crystal	symmetry	method	V/N [Å^3/atom]	experiment
Ca2ZrO3	P4/mmm	r2SCAN	16.0	-
K2Ba2OTe2	I4/mmm	r2SCAN	36.4	-
Cs2MnBr4	P42/nnm, no. 134	r2SCAN	40.4	Cs2MnBr4 (Pnma): volume = 38.27 Å³/atom (diffraction)
MgZrAs2Se6	P21/c	r²SCAN+rVV10	24.2	-
TaSe	P-3m1	r²SCAN+rVV10	20.9	-
Na3Li3Cu5F21	P321, no. 150	r²SCAN+U	12.5	-
Sr3YScAs4	P21/m, no. 11	r2SCAN	28.9	-
Rh3SbTe5	Pnma	r²SCAN+rVV10	23.4	-
VNi3P3	Cmcm, no. 63	r²SCAN+rVV10	12.2	-
GeV2S7	P1, no. 1	r²SCAN+rVV10	21.9	-
LaFe4Si2	R-3m	r2SCAN	15.7	-
ReMnGe2	C2/m, no. 12	r2SCAN	15.5	-
MnNb2O3	P4/mmm	SCAN	11.8	-
LiMg2VNi2	I41/amd, no. 141	r2SCAN	15.1	-
Li2AgAs	Cmcm, no. 63	r²SCAN+rVV10	17.5	-
ZnCO3·5H2O	P-1, no. 2	r²SCAN+rVV10	7.6	-